Task: estimate the LDA result for the (11-20) surface of HgZnSe2 (space group P3m1) (8.5 Å film).
Answer: calculated bandgap energy 1.08 eV

Task: estimate the HSE06@PBE result for a monoclinic K1 Sb1 Se2(001) slab (space group P2/c, No. 13) (film 18.8 angstroms in thickness) (remark: doubtful: the step to a band edge, which was taken from another method's bands, may not hold here).
Answer: calculated bandgap energy 1.85 eV

Measurements on Cd1 Se2 Zn1 (alloy, F-43m) find a band gap of 2.1 eV (experimental value quoted from Adachi's 2009 compilation).
Task: estimate the LDA result for rhombohedral Cd1 Se2 Zn1 (space group R3m, No. 160).
Answer: calculated bandgap energy 0.74 eV

Q: What does r2SCAN give for hexagonal Hf3 S3 Sb2 (space group P-62m, No. 189)?
A: The calculated bandgap energy is 0.00 eV.

Task: estimate the PBEsol result for tetragonal Cd1 Mg2 O4 Zn1 (space group P4mm, No. 99).
Answer: calculated bandgap energy 0.60 eV

Task: estimate the PBE result for monoclinic Al2 As5 Ga2 In1 (space group Cm, No. 8).
Answer: calculated bandgap energy 0.55 eV

Task: estimate the PBE result for the (100) surface of HfZrO4 (space group Cmmm) (10.4 Å film).
Answer: calculated bandgap energy 2.56 eV

Task: estimate the BLYP result for RuCuAl2 (space group P4/mmm).
Answer: calculated bandgap energy 0.00 eV

Task: estimate the revPBE result for a (001)-cut slab of PbSe (lead selenide) (about 9 Å thick, with magnesium in place of the outermost lead).
Answer: calculated bandgap energy 0.38 eV

When bulk Al4 O8 Si1 (mullite, Pbam) is measured, the band gap is 7.7 eV (single crystal, electron energy loss).
Task: estimate the RPBE result for a monoclinic Al4 O8 Si1(001) slab (space group C2/m, No. 12) (film 14.8 angstroms in thickness).
Answer: calculated bandgap energy 2.71 eV

Task: estimate the HSE06@PBE result for monoclinic Al1 Ga1 N2 (space group Cm, No. 8).
Answer: calculated bandgap energy 4.15 eV

Task: estimate the PBE result for rhombohedral Cr1 Li1 S1 Se1 (space group R3m, No. 160).
Answer: calculated bandgap energy 0.91 eV